compound & symmetry & theory & result & experiment \\
\hline
Zr2BiTe & P-6m2 & DFT (r2SCAN) & atomic volume 25 Å3/atom & - \\
KCaCu2P2 & P6_3/mmc & DFT (r2SCAN) & bulk elastic modulus 60 GPa & - \\
sodium bismuth sulfide (NaBiS2) & I4_1/amd & HSE06+D3 & formation enthalpy -0.9 eV per atom & - \\
Ti5Rh & C2/m & DFT (PBE) & total magnetic moment per atom 0.0 μB per atom & - \\
WMn2B2 & Amm2 & DFT (r2SCAN) & formation enthalpy -0.3 eV per atom & - \\
ZnThN2 & P4/nmm & DFT (r2SCAN) & theoretical density 9.10 g/cc; formation energy with respect to competing phases 226 meV per atom; E_coh 5.13 eV per atom & - \\
Mg3PoSe2 & Cmc21 & r2SCAN+rVV10 & calculated band gap 2.5 eV & - \\
TlInO2Cl2 & Pmm2 & r2SCAN+rVV10 & total magnetic moment per atom 0.0 μB per atom & - \\
Gd2ZnTiO6 & P2_1/c & DFT (r2SCAN) & calculated band gap 3.5 eV & band gap 3.8 eV (powder, diffuse reflectance) \\
Y2FeSnO7 & C2/m & r2SCAN+U & formation enthalpy -2.7 eV per atom & - \\
CsK2Au3Bi2 & C2/m & r2SCAN+rVV10 & bulk elastic modulus 18 GPa & - \\
ordered Li2Ba0.5Sr0.5 & P6_3mc & DFT (r2SCAN) & formation enthalpy 0.0 eV per atom & - \\
zircon-type ZrSiO4 & - & diffusion Monte Carlo on cohesion (with LDA's fixed nodes, against r2SCAN) & change in cohesive energy on going from DFT to diffusion QMC 0.11 eV per atom & - \\
V3Cr4Si2B10 & Cmmm & DFT (PBE) & total magnetic moment per atom 0.0 μB per atom & - \\
RbAlMoI7 & Cmc2_1 & r2SCAN+rVV10 & total magnetic moment per atom 0.0 μB per atom & - \\
rubidium lead fluoride (RbPbF3) & P6_3 & DFT (r2SCAN) & formation enthalpy -2.6 eV per atom & - \\
double perovskite Ba2LuNbO6 & - & DFT (r2SCAN) & theoretical density 7.19 g/cc; formation energy with respect to competing phases -85 meV per atom; E_coh 6.60 eV per atom & - \\
Cu2HgS2 & Amm2 & DFT (r2SCAN) & theoretical density 6.82 g/cc; formation energy with respect to competing phases 65 meV per atom; E_coh 3.01 eV per atom & - \\
(H3O)K2(HSO4)(SO4)·H2O & P1 & DFT (r2SCAN) & formation enthalpy -1.5 eV per atom & - \\
KOsO3 & Fd-3m & DFT (r2SCAN) & formation enthalpy -1.4 eV per atom & - \\
zinc-blende table salt & - & DFT (PBE) & total magnetic moment per atom 0.0 μB per atom & - \\
KRuO4F & R3 & G0W0@HSE06 & lowest direct HSE06+G0W0 bandgap 4.94 eV; smallest vertical gap relative to the band gap Eg, both from HSE06-based G₀W₀ 0.07 eV & - \\
NaTl2BiF6 & Fm-3m & DFT (r2SCAN) & formation enthalpy -2.4 eV per atom & - \\
Cs5AgS2 & Imm2 & DFT (PBE) & total magnetic moment per atom 0.0 μB per atom & - \\